{"formula": "scandium nickel boride (Sc2Ni5B4)", "sg": "Pbam", "xc": "DFT (PBE)", "maximum spin magnetic moment on a single atom [Bohr magnetons]": 0.000}
{"formula": "CoC2N2S2", "case": "nanosheet, +6% uniaxial strain in its plane, at right angles to a shortest lattice vector", "xc": "HSE03", "maximum spin magnetic moment on a single atom [Bohr magnetons]": 0.925}
{"formula": "sodium copper tungsten oxide (Na2Cu2WO6)", "sg": "C2/m", "xc": "r²SCAN+rVV10", "maximum spin magnetic moment on a single atom [Bohr magnetons]": 0.636}
{"formula": "LiFeS2O8", "sg": "C2/m", "case": "+1.5% biaxial strain in the (100) plane, other dimensions held", "xc": "DFT (PBEsol)", "maximum spin magnetic moment on a single atom [Bohr magnetons]": 3.780, "E_strain [meV per atom]": 1.655, "average in-plane stress (σxx + σyy)/2 (tensile > 0) [GPa]": 1.608, "experiment": "unstrained LiFeS2O8 (P21/c): ordered moment 4.33 μB (for Fe, 1.85 K, neutron powder diffraction)"}
{"formula": "InVP2Cl2", "sg": "Pm", "xc": "rev-vdW-DF2", "maximum spin magnetic moment on a single atom [Bohr magnetons]": 1.751}
{"formula": "indium iron oxide (InFeO3)", "sg": "R32", "case": "-1.5% uniaxial strain along [0001]", "xc": "DFT (PBE)", "maximum spin magnetic moment on a single atom [Bohr magnetons]": 3.812, "E_strain [meV per atom]": 1.449, "applied uniaxial stress (σ > 0 for tension) [GPa]": -2.424}
{"formula": "cobalt chloride (CoCl2)", "case": "nanosheet, +0.5% uniaxial strain in its plane, at right angles to a shortest lattice vector", "xc": "r2SCAN meta-GGA", "maximum spin magnetic moment on a single atom [Bohr magnetons]": 2.633}
{"formula": "rubidium potassium iron fluoride (Rb2KFeF6)", "sg": "Fm-3m", "xc": "DFT (PBEsol)", "maximum spin magnetic moment on a single atom [Bohr magnetons]": 3.911}
{"formula": "VSnS4", "case": "sheet, -2% biaxial strain in its plane", "xc": "HSE06 hybrid DFT", "remark": "doubtful: the run may have ended in a false, metastable or unconverged electronic or spin state", "maximum spin magnetic moment on a single atom [Bohr magnetons]": 1.201}
{"formula": "Co3TeO6", "sg": "P-1", "xc": "r2SCAN meta-GGA", "maximum spin magnetic moment on a single atom [Bohr magnetons]": 2.680, "experiment": "Co3TeO6 (R3): ordered moment 2.87 μB (for Co, 1.5 K, neutron powder diffraction)"}
{"formula": "cesium manganese oxide (Cs3Mn2O4)", "sg": "Fddd", "xc": "r2SCAN meta-GGA", "maximum spin magnetic moment on a single atom [Bohr magnetons]": 4.180}
{"formula": "VSeTe", "case": "nanosheet, -0.5% biaxial strain in its plane", "xc": "DFT (PBEsol)", "maximum spin magnetic moment on a single atom [Bohr magnetons]": 0.996}
{"formula": "ruthenium iron bromide (RuFeBr6)", "case": "nanosheet, -0.8% biaxial strain in its plane", "xc": "HSE06 hybrid DFT", "remark": "doubtful", "maximum spin magnetic moment on a single atom [Bohr magnetons]": 3.992}
{"formula": "intermetallic LaCrCo4", "sg": "Immm", "xc": "DFT (PBE)", "maximum spin magnetic moment on a single atom [Bohr magnetons]": 1.990}
{"formula": "SrMnBi2", "sg": "I-4m2", "case": "+2.25% uniaxial strain along [110]", "xc": "DFT (PBEsol)", "maximum spin magnetic moment on a single atom [Bohr magnetons]": 3.728, "E_strain [meV per atom]": 3.423, "applied uniaxial stress (σ > 0 for tension) [GPa]": 1.751, "experiment": "unstrained SrMnBi2 (I4/mmm): ordered moment 3.75 μB (single crystal, for Mn, 10 K, single-crystal neutron diffraction)"}
{"formula": "strontium magnesium cobalt oxide (Sr3MgCoO6)", "sg": "R-3c", "case": "spins ferromagnetic", "xc": "DFT (PBEsol)", "maximum spin magnetic moment on a single atom [Bohr magnetons]": 0.771}
{"formula": "spinel CoCr2O4", "sg": "Fd-3m", "xc": "DFT (PBEsol)", "maximum spin magnetic moment on a single atom [Bohr magnetons]": 2.702}
{"formula": "Sc2SbFeO6", "sg": "Cm", "xc": "DFT (PBE)", "maximum spin magnetic moment on a single atom [Bohr magnetons]": 3.913}
{"formula": "cubic double perovskite Sr2NiWO6", "xc": "MS2", "maximum spin magnetic moment on a single atom [Bohr magnetons]": 1.694, "experiment": "Sr2NiWO6 (I4/m): ordered moment 1.9 μB (for Ni, give or take 0.2, at 1.5 K, by neutron diffraction, on a powder)"}
{"formula": "manganese vanadium oxide (MnV2O6)", "sg": "C2/m", "case": "at 4 GPa", "xc": "DFT-LDA", "maximum spin magnetic moment on a single atom [Bohr magnetons]": 3.882}
{"formula": "hafnium vanadium sulfide (HfVS4)", "sg": "P21/m", "xc": "LDA (VWN)", "maximum spin magnetic moment on a single atom [Bohr magnetons]": 0.939}
{"formula": "Ni3SO6", "sg": "R3", "case": "spins ferromagnetic", "xc": "HSE06 hybrid DFT", "maximum spin magnetic moment on a single atom [Bohr magnetons]": 1.710}
{"formula": "tantalum iron boride (Ta5FeB4)", "sg": "P-3m1", "xc": "DFT (PBE)", "maximum spin magnetic moment on a single atom [Bohr magnetons]": 1.940}
{"formula": "lithium nickel oxide (LiNiO2)", "sg": "C2/m", "xc": "SCAN", "maximum spin magnetic moment on a single atom [Bohr magnetons]": 0.905}
{"formula": "CuMnSeTe", "sg": "Fmm2", "xc": "DFT-LDA", "remark": "not the ground state", "maximum spin magnetic moment on a single atom [Bohr magnetons]": 3.122}
{"formula": "CdCrMnO4", "sg": "C2/c", "case": "+1.8% shear strain between [100] and [010]", "xc": "AM05", "maximum spin magnetic moment on a single atom [Bohr magnetons]": 3.563}
{"formula": "VSTe", "case": "nanosheet", "xc": "HSE06 hybrid DFT", "maximum spin magnetic moment on a single atom [Bohr magnetons]": 1.177}
{"formula": "hafnium vanadium oxide (Hf3VO8)", "sg": "Pmmm", "xc": "r2SCAN meta-GGA", "maximum spin magnetic moment on a single atom [Bohr magnetons]": 1.068}
{"formula": "intermetallic Hf2NiZn3", "sg": "P63/mmc", "xc": "DFT (PBE)", "maximum spin magnetic moment on a single atom [Bohr magnetons]": 0.000}
{"formula": "CoRh2O4", "sg": "Fd-3m", "xc": "r2SCAN meta-GGA", "maximum spin magnetic moment on a single atom [Bohr magnetons]": 2.555, "experiment": "ordered moment 3.11 μB (for Co, at 4 K, by neutron diffraction, on a powder)"}
{"formula": "Rb2V2OF10", "sg": "P2/c", "xc": "r2SCAN meta-GGA", "maximum spin magnetic moment on a single atom [Bohr magnetons]": 0.000}
{"formula": "Mo4AlSe8", "sg": "R3m", "xc": "SCAN", "maximum spin magnetic moment on a single atom [Bohr magnetons]": 0.246}